Computed values

We ran SCAN on Cu3Au-type VIr3 and found that its atomic volume is 13 A^3/atom. As measured, it has a volume of 13.83 Å³/atom (diffraction).
When C3BrN (space group P21/m) is calculated with LDA (remark: doubtful: it includes the strain energy of another functional's geometry), the E_form is 0.8 eV per atom.
When Sr5SSe4 (space group I4/mmm) (at 1 GPa) is calculated with r²SCAN (remark: without LO-TO splitting), the highest Γ-point phonon frequency is 239 1/cm.
We ran r²SCAN on TiMo3 (space group Immm) and found that its atomic volume is 16 A^3/atom.
We ran HSE on NiPtAs2 (space group P-3m1, #164) and found that its elastic stiffness coefficient c13 is 107.3 GPa, its elastic stiffness coefficient c33 is 263.4 GPa, its elastic stiffness coefficient c44 is 38.54 GPa, its ν (Hill average) is 0.377, its longitudinal sound speed in the polycrystalline material is 4.429 km/s and its polycrystalline shear wave velocity is 1.968 km/s.
When ordered SnS1.25Se0.75 (space group Pm, #6) is calculated with vdW-DF-C09, the theoretical Eg (direct) is 1.000 eV. Experiment gives SnS1.25Se0.75 (alloy, P-3m1) an optical gap of 1.71 eV (300 K, piezoreflectance).
We ran GGA-PBEsol on Ta3VCr8 (space group P-4m2) and found that its density of states within about 0.4 eV of the Fermi energy is 1.110 states/eV per atom, its Hill-averaged shear modulus GH is 80.69 GPa, its VRH-averaged elastic modulus E is 219.1 GPa, its elastic stiffness coefficient c11 is 370.8 GPa, its elastic stiffness coefficient c12 is 189.8 GPa and its elastic stiffness coefficient c13 is 209.7 GPa.
We ran SevenNet-l3i5 (machine-learned potential) on TiIrCoAl (space group F-43m, #216) (under an applied pressure of 4 GPa) (remark: without LO-TO splitting) and found that its highest Γ-point phonon frequency is 265 1/cm.